Simulation summary

DFT-HSE06 predicts that Ga2Cd2CaN4 in Cm, No. 8 (in the unit cell of CaMg2Ga2N4) has a calculated smallest direct gap of 1.705 eV.
DFT-PBEsol predicts that KTlIn2F4 in Pm has an energy of formation of -1.92 eV/atom.
DFT-r2SCAN predicts that Ca3PbS4 in P4/mmm (at 8 GPa) (remark: doubtful) has a static permittivity of 16.6.
BLYP predicts that NbRbSe3 in Cmc2_1, No. 36 has a calculated band gap of 0.00 eV.
r2SCAN+D3(BJ) gives Hf3SeS5 in R3, No. 146 a density of 6.244 g/cm³, a mean distance to the nearest neighbour of 2.552 Å, a lattice constant a of 6.320 Å, a lattice constant c of 17.87 Å and a mean distance from the Hf site to its 6 nearest neighbours of 2.561 Å.
DFT-PBEsol predicts that Al4TiAg3 in P4/mmm, No. 123 has a lowest optical phonon at the zone centre (negative if imaginary) of 45.38 cm⁻¹.
PET-OMAD-S (machine-learned potential) gives zinc-blende SiGe (under uniaxial strain of +2.4% in the [001] direction) a volume of 21.4 Å³/atom.
SevenNet-l3i5+D3(BJ) (machine-learned potential) predicts that CaK2IBr3 in Cm, No. 8 has an energy of formation of -2.05 eV/atom.
SevenNet-0 (machine-learned potential) predicts that InZnZr4N2 in P-6m2, No. 187 has a shear modulus (Hill average) of 42.20 GPa, a Young's modulus (Hill average) of 114.1 GPa, an elastic constant C11 of 183.6 GPa, an elastic constant C12 of 94.06 GPa, an elastic constant C13 of 109.1 GPa and an elastic constant C33 of 168.1 GPa.
DFT-r2SCAN gives Sr3Al2O6 in I4/mmm a lattice constant a of 3.750 Å, a lattice constant c of 20.17 Å, a density of 4.833 g/cm³ and a mean distance to the nearest neighbour of 2.035 Å.
DFT-r2SCAN gives 211 MAX phase AlV2C (under uniaxial strain of -2% in the [11-20] direction) a density of states within about 0.2 eV of the Fermi level of 0.530 states/eV per atom, an energy relative to the unstrained cell of 4.885 meV/atom and a uniaxial stress, positive in tension of -6.558 GPa.
HSE06+D3 gives 1T-SnSe2 in P-3m1 (+2.25% shear strain between [11-20] and [0001]) (remark: doubtful: the k-points may have missed a band edge, or a crossing of bands) a calculated band gap of 1.47 eV. As measured, unstrained SnSe2 (1T layered hexagonal (trigonal), P-3m1) has a band gap of 1.0 eV (optical absorption).
HSE06+D3(BJ) gives La2YF3At6 in Cm a bulk modulus of 33 GPa.
DFT-HSE06 gives cubic perovskite CdCsCl3 a calculated band gap of 3.20 eV. When CdCsCl3 (P63/mmc) is measured, the optical gap is 4.75 eV (optical absorption).
PET-MAD-S 1.6 (machine-learned potential) predicts that PbGeSi6 in R3m, No. 160 has an energy of formation of 0.17 eV/atom.
HLE17 predicts that CoB in Pnma, No. 62 (-0.8% (001) biaxial strain) has a density of states within about 0.2 eV of the Fermi level of 0.186 states/eV per atom.
PET-OMAD-S (machine-learned potential) predicts that Pt2CdZn in Pmmm (remark: without LO-TO splitting) has a top optical phonon of 186 cm-1.
DFT-PBEsol gives orthorhombic Bi2SiO5 in Cmc2_1, No. 36 (-1% (100) biaxial strain) a volume of 13.7 Å³/atom.
mTASK predicts that HgRbCsF6 in P3m1, No. 156 has a calculated band gap of 0.00 eV.
optB86b-vdW gives In2GaAsP2 in I-4m2 a volume of 25.0 Å³/atom.
DFT-PBEsol predicts that CuBTeSe in Cc has an energy of formation of 0.03 eV/atom.
DFT-PBEsol predicts that Ti2Au in I4/mmm has an energy of formation of -0.37 eV/atom.
DFT-r2SCAN predicts that MgAgSr2 in Amm2, No. 38 has a lowest optical phonon at the zone centre (negative if imaginary) of 68.34 cm⁻¹.
DFT-r2SCAN predicts that AuCuCoSn in P3m1 has a resistivity times mean free path, ρλ (in the basal plane) of 13.22 10⁻¹⁶ Ω m² and a resistivity times mean free path, ρλ (along c) of 18.99 10⁻¹⁶ Ω m².
DFT-PBEsol gives ScIn6GaN8 in P3m1 an energy of formation of -0.26 eV/atom.
HISS gives GaB2P2Sb in P3m1 an elastic constant C13 of 45.21 GPa, an elastic constant C33 of 297.1 GPa, an elastic constant C44 of 88.14 GPa, a Poisson's ratio (Hill average) of 0.184, a Vickers hardness (empirical estimate) of 14.54 GPa and a longitudinal speed of sound in a polycrystal of 7.303 km/s.
DFT-r2SCAN gives Au3Cu in Pm-3m an energy of formation of -0.02 eV/atom. Measurements on Au3Cu (phase not stated) find a formation enthalpy of -16.1 kJ/mol, or -0.0417 eV/atom (298 K).
DFT-PBEsol predicts that Cs4Br3I in Cmmm, No. 65 has an elastic Debye temperature of 107.3 K.
GW (G0W0 from LDA) predicts that Zr3GeO8 in P-43m has a calculated band gap of 5.74 eV.
MS-PBEl gives AuAgPt2 in P2/m, No. 10 a density of states within about 0.2 eV of the Fermi level of 0.496 states/eV per atom and a mean Fermi velocity of 6.230 10⁵ m/s.
AM05 gives CrWO4 in Immm, No. 71 (remark: doubtful: it includes the strain energy of another functional's geometry) an energy of formation of -2.04 eV/atom.
DFT-PBEsol gives Al2Ga2P3Sb in P3m1, No. 156 (remark: without LO-TO splitting) a top optical phonon of 426 cm-1.